DFT results

InAlN2 [P-4m2] by LDA => volume 12.4 Å³ per atom
TiRuIrAl [P4mm] by PBEsol => shear modulus (Hill average) 102.4 GPa, Young's modulus (Hill average) 268.6 GPa, elastic constant C11 317.4 GPa, elastic constant C12 224.5 GPa, elastic constant C13 159.6 GPa, elastic constant C33 423.0 GPa
Pb4SSe3 [P4/mmm] by r2SCAN => calculated band gap 0.46 eV
Cu3Ge [Pm-3m] by PBE => bulk modulus 124 GPa
GaAlO3 [Cm], (100) plane strained biaxially by -1.5% by PBE => calculated smallest direct gap 3.431 eV [expt.: GaAlO3 (alloy, R-3c): band gap 6.45 eV (film, XPS energy-loss onset)]
CeLaFe2Pb2 [P4mm] by PBEsol (remark: doubtful) => density 9.377 g/cm³, mean distance to the nearest neighbour 2.801 Å, lattice constant a 4.561 Å, lattice constant c 6.853 Å, mean distance from the Pb site to its 4 nearest neighbours 2.720 Å
Mg3Ni3VO8 [C2/m] by PBE+U => formation energy -2.21 eV per atom
Al3SbAs2 [P3m1], -4.5% biaxial strain in the (0001) plane by GLLB-SC => mean electron effective mass 0.32 electron masses
ReFePt2 [Pmmm] by PBE (remark: not the ground state) => density of states within about 0.4 eV of the Fermi level 1.041 states/eV per atom, largest spin moment on one atom 2.779 μB
Y7AlN8 [Cm] by r2SCAN => hole mass (harmonic mean over directions) 0.488 m_e
CoNi4Pd5 [P-6m2], on the lattice of CoNi4Cu5 by LDA (VWN) => density of states within about 0.2 eV of the Fermi level 1.416 states/eV per atom, spin polarisation near the Fermi level -65.62 %, largest spin moment on one atom 1.776 μB
Ge2SSe [P4/nmm] by r2SCAN => hole mass (harmonic mean over directions) 0.104 m_e